DFT results

With PBE0@PBE, we obtain for In7GaTe4Se4 [Pm] (remark: doubtful: a single step from semilocal orbitals may not be sound here) a theoretical energy gap of 1.26 eV.
With PBEsol, we obtain for CrPtTe4 [P-3m1] an a of 3.961 Å, a c lattice constant of 10.87 Å, a mass density of 8.518 g/cm^3 and a mean nearest-neighbour distance of 2.684 Å.
In experiments on unstrained MgAl2O4 (Fd-3m), the volume is 9.42 Å³/atom (diffraction). Calculations on MgAl2O4 [R3m] ((0001) biaxial strain, ε = -0.5%) with PET-MAD-S 1.6 (machine-learned potential) yield an average volume per atom of 9.3 Å³ per atom.
With rigid-ion Morse (force field), we obtain for SrAl2ZrO6 [P4/mmm] an average volume per atom of 10.2 Å³ per atom.
Experimentally, ZrTe3 (P21/m) has a band gap of 0 eV (monoclinic, a metal, no gap). With LDA, we obtain for ZrTe3 [P21/m] a theoretical energy gap of 0.00 eV.
In experiments on ZnO (P63mc), the volume is 11.90 Å³/atom (293 K, diffraction). Calculations on zinc-blende ZnO with PW91 yield an average volume per atom of 12.3 Å³ per atom.
With PBEsol, we obtain for Cd2CuO3 [Immm] ((100) biaxial strain, ε = -0.5%) an average volume per atom of 11.9 Å³ per atom.
With LDA, we obtain for LiLa4CuO8 [Cmmm] a hole effective mass (harmonic mean over directions) of 1.679 mₑ.
Calculations on PbZrO2Se [P4mm] (+1% biaxial strain in the (100) plane) with PBE0@PBE yield a theoretical energy gap of 3.73 eV.
With PET-OMAD-S (machine-learned potential), we obtain for ordered AlP0.8As0.2 [I-4] (remark: without LO-TO splitting) a maximum zone-center phonon frequency (no LO-TO splitting) of 427 cm^-1.
Calculations on CoZnTe2 [P-4m2] with PBEsol yield an E_form of -0.04 eV atom⁻¹.
Calculations on AuReO4 [I41/a] with PBEsol (remark: doubtful: the cell is unstable against strain in DFT) yield an elastic stiffness constant C11 of 58.14 GPa, an elastic stiffness constant C12 of 26.83 GPa, an elastic stiffness constant C13 of 50.49 GPa, an elastic stiffness constant C33 of 91.54 GPa and an elastic stiffness constant C44 of -21.39 GPa.
Calculations on ordered WS0.75Se1.25 [P3m1] (uniaxial ε_[0001] = +2.25%, ε⊥ = 0) with rev-vdW-DF2 yield a CBM effective mass of 0.44 mₑ.
Calculations on In2Si2O7 [C2/m] ((001) biaxial strain, ε = -1%) with PBEsol (remark: doubtful) yield a hole effective mass (harmonic mean over directions) of 1.983 mₑ.
With GFN1-xTB (tight binding), we obtain for ordered NbW0.5Mo0.5S4 [P3m1] ((0001) biaxial strain, ε = +1%) (remark: doubtful: it relaxed to a cell whose proportions differ from the given one's by over 8%) an average volume per atom of 17.1 Å³ per atom.
Calculations on AgSn3 [Pm-3m] (sheared by +3% between the [001] and [110] axes) with PBEsol yield a theoretical energy gap of 0.00 eV.
When Ba0.5Sr0.5TiO3 (alloy, Pm-3m) is measured, the optical gap is 3.05 eV (film, spin-coated at 5500 rpm on Si, annealed at 850 C, Tauc plot from reflectance). With PBE, we obtain for ordered Ba0.5Sr0.5TiO3 [Fm-3m] ((110) biaxial strain, ε = +2.4%) a theoretical energy gap of 1.72 eV.
Calculations on HfVO4 [I-4m2] (fixed TiVO4 cell) with PBE yield a magnetization M of 0.16 μB/atom.
With LDA, we obtain for ordered In0.5Al0.5Sb [P-4m2] (sheared by +4.5% between the [001] and [110] axes) (remark: doubtful) a CBM effective mass of 0.04 mₑ.
With PBEsol, we obtain for MnCoNi [P3m1] ((0001) biaxial strain, ε = +1.5%) (remark: doubtful) a ΔE vs. the undeformed cell of 7.681 meV atom⁻¹.
With PBE, we obtain for Ti3MoCN [Imm2] (+3% uniaxial strain along [010]) an average volume per atom of 13.2 Å³ per atom.
With SevenNet-0 (machine-learned potential), we obtain for MnRhNiSn [F-43m] (at 5 GPa) an average volume per atom of 14.4 Å³ per atom.
Calculations on WTi3Si4 [Pmm2] with r2SCAN yield an average volume per atom of 14.8 Å³ per atom.
Calculations on HfCrCN [P3m1] with MACE-MPA-0 (machine-learned potential) yield an elastic stiffness constant C44 of 61.35 GPa, a VRH Poisson's ratio of 0.306, a longitudinal wave velocity of the polycrystalline aggregate of 5.722 km s⁻¹, a transverse acoustic velocity vT in polycrystalline form of 3.024 km s⁻¹ and a θD from the mean sound velocity of 464.5 K.
With PBEsol, we obtain for a free-standing 2D crystal of ZrPtSe2Te2 (strained +1.5% along both in-plane axes) (remark: doubtful) a CBM depth below vacuum of 4.55 eV.
With GFN1-xTB (tight binding), we obtain for Ti8C5 [R-3m] (-2.4% biaxial strain in the (0001) plane) an average volume per atom of 11.5 Å³ per atom.
Calculations on InAl4N5 [R-3m] with PBEsol (remark: doubtful) yield a hole effective mass (harmonic mean over directions) of 0.644 mₑ.
With LDA, we obtain for ordered Sn0.1Ge0.9 [Imm2] (uniaxial ε_[100] = +2.25%, ε⊥ = 0) an average DOS within approximately ±0.2 eV of the Fermi level of 0.036 states/eV per atom.
Calculations on In2BP3 [P3m1] with MACE-MPA-0 (machine-learned potential) yield a compression modulus of 71 GPa.
With r2SCAN, we obtain for Zr2TiGeO8 [Cm] an a of 11.74 Å, a cell parameter along the b axis of 3.876 Å, a c lattice constant of 7.399 Å, a mass density of 4.550 g/cm^3, a mean nearest-neighbour distance of 1.888 Å and an angle β between the conventional lattice vectors a and c of 110.9 deg.
Calculations on BaTiTe2H2 [Pmm2] with PBE yield an average volume per atom of 20.3 Å³ per atom.
Calculations on ordered CdSe0.5Te0.5 [P3m1] ((0001) biaxial strain, ε = -0.8%) with bond-order (force field) (remark: without LO-TO splitting) yield a maximum zone-center phonon frequency (no LO-TO splitting) of 216 cm^-1.